Calculated properties

With B3LYP, we obtain for PtMg₂O₄ [Imma] an atomic volume of 11.3 Å³ per atom. With r²SCAN, we obtain for Zr₆In₂P₃S₆ [R32] an atomic volume of 22.5 Å³ per atom. Calculations on Be2Al5Si2As9 [C2] with r²SCAN yield an atomic volume of 21.1 Å³ per atom. Calculations on Zn₃AsTe₂ [Imm2] with r2SCAN+rVV10 yield an atomic volume of 25.7 Å³ per atom. Calculations on LaVO4 [P21/c] (no spin) with r2SCAN+rVV10 yield an atomic volume of 13.8 Å³ per atom. In experiments on LaVO4 (P21/c), the volume is 13.90 Å³/atom (293 K, diffraction). With r²SCAN, we obtain for AuGd₁₅Ca₈O₃₂ [Cm] an atomic volume of 16.5 Å³ per atom. Calculations on GaCuSi₂P₄ [I-42m] with r²SCAN yield an atomic volume of 18.4 Å³ per atom. Calculations on V₂NiO₆ [P2/m] with r2SCAN+U yield an atomic volume of 12.2 Å³ per atom. In experiments on V2NiO6 (P-1), the volume is 10.88 Å³/atom (diffraction). With r²SCAN, we obtain for Pt₅U₄Ba [Cmcm] an atomic volume of 24.4 Å³ per atom. With r²SCAN, we obtain for SnMgSm [I4/mmm] an atomic volume of 26.6 Å³ per atom. Calculations on B6AsP5 [P3m1] with r²SCAN yield an atomic volume of 12.0 Å³ per atom. Calculations on ordered MgTe₀.₂Se₀.₆S₀.₂ [P2₁] with r²SCAN yield an atomic volume of 26.8 Å³ per atom. Calculations on BaB₃₈N₃₈ [P-1] with r2SCAN+rVV10 yield an atomic volume of 11.6 Å³ per atom. With r²SCAN, we obtain for tetragonal InLiO₂ an atomic volume of 10.9 Å³ per atom. Calculations on ordered Cs₀.₅Na₀.₅LuTe₂ [P6₃/mmc] with r2SCAN+rVV10 yield an atomic volume of 33.6 Å³ per atom. Calculations on CuLaTeS [P2₁/c] with r2SCAN+rVV10 yield an atomic volume of 23.4 Å³ per atom. When it is measured, the volume is 23.46 Å³/atom (153 K, diffraction).